Simulation summary

ordered Mg<sub>0.5</sub>Zn<sub>0.5</sub>O (C2/m), under uniaxial strain of -3% in the [010] direction, other dimensions fixed / HSE06 / computed band gap E<sub>g</sub>: 4.2 eV; vs measured: Mg0.5Zn0.5O (alloy): band gap 4.5 eV (film, metastable solid solution)
Mo<sub>2</sub>MgO<sub>4</sub> (Fd-3m) / r2SCAN / computed band gap E<sub>g</sub>: 0.0 eV
AuKSe<sub>2</sub> (P4/mbm), -3% isotropic strain within the (100) plane / r2SCAN / lowest q = 0 optical phonon frequency ν<sub>opt</sub> (minus sign if imaginary): 22.73 1/cm / mean electronic dielectric constant ε<sub>∞</sub>: 7.033 / zero-frequency electronic refractive index (directional average): 2.652
LaScOTe2 (P4/nmm) / HSE06 / average volume per atom: 26 Å3/atom
ordered Sn<sub>0.25</sub>Si<sub>0.75</sub> (Pmmn) / HSEsol / computed band gap E<sub>g</sub>: 0.7 eV
Au<sub>3</sub>Mg (I4/mmm) / r2SCAN / average volume per atom: 17 Å3/atom; vs measured: Au3Mg (Cmcm): volume 16.92 Å³/atom (diffraction)
LiAgCu (P3m1), on the lattice of PdAgCu / HSE06 / computed band gap E<sub>g</sub>: 0.0 eV
CdKCl<sub>2</sub>Br (P4/mmm) / LDA / bulk elastic modulus: 37 GPa
TiSi<sub>2</sub>Se<sub>6</sub> (P-31m) / LAK / DOS near E<sub>F</sub> (about ±0.2 eV): 0.189 states/eV per atom
Rb2InH5 (I4mm) / HSE06 / computed band gap E<sub>g</sub>: 2.6 eV
GaTlF<sub>4</sub> (P4/mmm) / r2SCAN (remark: doubtful: two programs disagree under PBEsol) / average volume per atom: 15 Å3/atom
Zn<sub>2</sub>CdSTe<sub>2</sub> (I-4m2) / PET-MAD-S 1.6 (machine-learned potential) / average volume per atom: 27 Å3/atom